formula & symmetry & system & experiment & functional & remark & formation energy [eV/atom] \\
\hline
Mg$_{3}$Sn$_{2}$O$_{7}$ & No. 36 & - & - & MACE-MPA-0 (machine-learned potential) & - & -2.28 \\
CsCuCl2 & Cmcm & - & - & PET-OMAD-S (machine-learned potential) & - & -1.22 \\
Ge$_{3}$C & No. 156 & - & - & r2SCAN+rVV10 & - & 0.57 \\
Ba$_{3}$Ge & No. 193 & - & - & PET-OMat-S (machine-learned potential) & doubtful: it includes the strain energy of another functional's geometry & -0.24 \\
SnCdSSe & No. 160 & - & - & PET-OMat-S (machine-learned potential) & - & -0.41 \\
Ca$_{2}$FeO$_{3}$F & No. 129 & - & - & PBE+U & - & -2.92 \\
SnSiC2 & P3m1 & - & - & PET-OMAD-S (machine-learned potential) & - & 0.41 \\
Hf$_{5}$ZrN$_{6}$ & No. 12 & - & - & PBEsol & - & -1.98 \\
LaGe2TaO8 & I-4m2 & - & - & revPBE & - & -2.20 \\
Pb4SSe3 & Pmm2 & - & - & rev-vdW-DF2 & - & -0.54 \\
InGa$_{2}$AlO$_{6}$ & No. 146 & - & - & LDA & doubtful: it includes the strain energy of another functional's geometry & -2.44 \\
SrTiZn$_{6}$Ge$_{3}$ & No. 174 & - & - & PET-MAD-S 1.6 (machine-learned potential) & - & -0.22 \\
cubic perovskite lead(II) titanate & - & initialized in Pm-3m symmetry & PbTiO3 (P4mm): formation enthalpy = -1191 kJ/mol (single crystal, 298 K, Knudsen effusion mass spectrometry with DSC heat capacities) & PBE & - & -2.27 \\
KLiTaNbO6 & R3 & - & - & PBE & doubtful: it includes the strain energy of another functional's geometry & -2.61 \\
Sn$_{4}$As$_{3}$ & No. 166 & - & - & r2SCAN & doubtful: it includes the strain energy of another functional's geometry & -0.06 \\
MgCuSn & No. 216 & - & - & PBE & - & -0.18 \\